Computed values

## W2S3Se (P-3m1)
PBE+D3(BJ) results
V/N: 18 Å³ per atom

## orthorhombic FeLiK2P2 (No. 72)
DFT (PBE) results
V/N: 22 Å³ per atom

## cubic Ga2AgAu (No. 225)
MACE-MPA-0 (machine-learned potential) results
V/N: 18 Å³ per atom

## γ′-Fe4C, FM
DFT (PBE) results
V/N: 11 Å³ per atom

## cubic Sn2Au (No. 225)
DFT (PBE) results
V/N: 26 Å³ per atom
experimental value: Sn2Au (Pbca): volume 23.88 Å³/atom (diffraction)

## HfRhGe (P-62m), at 2 GPa
DFT (PBEsol) results
V/N: 16 Å³ per atom

## tetragonal Al3Co3NbTi (No. 115)
PET-OMat-S (machine-learned potential) results
V/N: 14 Å³ per atom

## Cd4S3Te (P3m1)
DFT (PBEsol) results
V/N: 27 Å³ per atom

## TiWO4 (I-4m2), -1.5% biaxial strain in the (001) plane
DFT (PBEsol) results
V/N: 11 Å³ per atom

## ferroelectric orthorhombic ZrO2
DFT (r2SCAN) results
V/N: 11 Å³ per atom
experimental value: volume 11.28 Å³/atom (diffraction)

## cubic Ag3NaI4 (No. 215)
PBE+D3(BJ) results
V/N: 36 Å³ per atom

## orthorhombic perovskite NbKO3
DFT (LDA) results
V/N: 12 Å³ per atom
experimental value: volume 12.94 Å³/atom (diffraction)

## cristobalite-type BPO4 (I-4)
DFT (r2SCAN) results
V/N: 11 Å³ per atom
experimental value: volume 10.38 Å³/atom (diffraction)

## orthorhombic AlB3N4 (No. 44), external pressure of 6 GPa
PBE+D3(BJ) results
V/N: 9 Å³ per atom

## orthorhombic W2S3Te (No. 44), uniaxial strain ε = +0.5% along [100]
PET-OMat-S+D3(BJ) (machine-learned potential) results
V/N: 20 Å³ per atom

## zinc-blende CdSe
Stillinger-Weber (force field) results
V/N: 28 Å³ per atom
experimental value: CdSe (P63mc): volume 28.05 Å³/atom (diffraction)

## trigonal GaInN2 (No. 156)
BLYP+D3 results
V/N: 14 Å³ per atom

## Co3IrSi8 (Cmmm), at 4 GPa
GFN1-xTB (tight binding) results
V/N: 14 Å³ per atom

## tetragonal Al5CuW2 (No. 123), (110) plane strained biaxially by -0.8%
EAM (force field) results
V/N: 16 Å³ per atom

## SiGe (Pmm2)
DFT (PBE) results
V/N: 22 Å³ per atom

## tetragonal Al3PAs2 (No. 119)
DFT (PBEsol) results
V/N: 22 Å³ per atom

## monoclinic NiPdCoFe3 (No. 8), uniaxial strain ε = +1.2% along [001]
SevenNet-l3i5 (machine-learned potential) results
V/N: 12 Å³ per atom

## orthorhombic Ti10Ge5Si (No. 38), (100) plane strained biaxially by +3%
DFT (PBEsol) results
V/N: 16 Å³ per atom

## CrTaNb2N4 (R-3m)
MACE-MPA-0 (machine-learned potential) results
V/N: 10 Å³ per atom